First-principles data

Calculations on Mg2STe (space group P3m1, #156) (-1% uniaxial strain along [0001]) with r2SCAN yield a strain-induced change in total energy of 0.482 meV/atom and a uniaxial stress σ (positive in tension) of -0.547 GPa.

With optB88-vdW, we obtain for Zn4Ag4Ge (space group I4/mmm, #139) a density of states within about 0.2 eV of the Fermi energy of 0.272 states/eV per atom.

Calculations on Ta4GeSi (space group I422, #97) with PET-OMat-S (machine-learned potential) yield a C44 of 114.3 GPa, a VRH Poisson's ratio of 0.287, a longitudinal sound velocity v_l (polycrystalline) of 5.016 km/s, a speed of sound (shear waves, polycrystal) of 2.743 km/s and a Debye temperature from elastic wave velocities of 357.3 K.

Calculations on MgZrRh (space group P4/nmm, #129) with r2SCAN+SOC yield an atomic volume of 18.2 Å³ per atom.

With r2SCAN, we obtain for Li5NCl2 (space group R-3m, #166) a directionally averaged lattice thermal conductivity κ_L at room temperature of 2.381 W/(m K), a lattice thermal conductivity perpendicular to the c axis at room temperature of 2.739 W/(m K), a c-axis κ_lat at room temperature of 1.666 W/(m K) and a mean κ_lat of the monoisotopic crystal at room temperature of 2.407 W/(m K).

Calculations on BeCuInSe3 (space group Cm, #8) (on the lattice of BeCuGaSe3) with LDA yield a theoretical electronic band gap of 0.44 eV.

Calculations on Sc3Se2S2 (space group C2/m, #12) with SevenNet-l3i5 (machine-learned potential) yield an atomic volume of 21.6 Å³ per atom.

Calculations on Ta2PtPd (space group Cmmm, #65) (+1% biaxial strain in the (001) plane) with optB88-vdW yield a density of states within about 0.2 eV of the Fermi energy of 0.676 states/eV per atom, a mean Fermi speed of 5.216 10⁵ m/s and a ⟨σ_∥⟩ (tension positive) of 4.566 GPa.

Calculations on WMo3SSe7 (space group P3m1, #156) with rVV10 (remark: without LO-TO splitting) yield a highest-frequency Γ mode without LO–TO splitting of 407 cm⁻¹.

Calculations on TiMoN2 (space group Amm2) (on the lattice of WMoN2) with HISS yield a density of states within about 0.2 eV of the Fermi energy of 0.068 states/eV per atom.

With HSE06, we obtain for Sr2Cd3O5 (space group Cmmm) an atomic volume of 16.0 Å³ per atom.

Calculations on SrCaSn (space group F-43m, #216) with PBEsol yield a lowest q = 0 optical phonon frequency ν_opt (minus sign if imaginary) of 120.4 cm⁻¹.

Calculations on ZrV5Ga2N2 (space group Amm2, #38) with PBEsol yield a formation energy from the elements of -0.80 eV/atom.

Calculations on NbV2Al3 (space group C2/m) with PBEsol yield a lowest q = 0 optical phonon frequency ν_opt (minus sign if imaginary) of 182.4 cm⁻¹.

Calculations on Ti2TaC3 (space group P-3m1, #164) with PBEsol yield a density of states within about 0.2 eV of the Fermi energy of 0.257 states/eV per atom.

Calculations on AlNbO4 (space group Cmmm, #65) with r2SCAN+rVV10 yield a hole effective mass (harmonic mean over directions) of 1.629 m_0.

Calculations on WNbFe (space group Imma, #74) with AM05 yield a magnetic moment per atom of 0.44 Bohr magnetons per atom.

With SevenNet-0 (machine-learned potential), we obtain for BaNiSi2 (space group R3m, #160) a bulk modulus B of 68 GPa.

Calculations on Sr3Ca5As4 (space group C2) with r2SCAN yield a mass per unit volume of 3.587 g/cm³, a ⟨d_NN⟩ of 3.035 Å, a unit cell dimension a of 6.606 Å, a length of lattice vector b of 16.19 Å, a lattice parameter c of 6.606 Å and a β angle of the conventional unit cell of 90.30 °.

With r2SCAN, we obtain for C-type Lu2Si2O7 an atomic volume of 12.5 Å³ per atom. When it is measured, the volume is 12.51 Å³/atom (293 K, diffraction).

Calculations on YIr3B2 (space group P6/mmm, #191) with r2SCAN-L yield a density of states within about 0.2 eV of the Fermi energy of 0.323 states/eV per atom.

With SOGGA11, we obtain for ZnPdNiIn (space group F-43m, #216) an atomic volume of 15.8 Å³ per atom.

Calculations on Cs2Rb2OBr2 (space group I4/mmm, #139) with LDA (remark: doubtful: it includes the strain energy of another functional's geometry) yield a formation energy from the elements of -1.69 eV/atom.

Calculations on PdAuAgSn (space group I-4m2) with PET-OMat-S (machine-learned potential) (remark: doubtful: it relaxed to a cell whose proportions differ from the given one's by over 8%) yield a bulk modulus B of 103 GPa.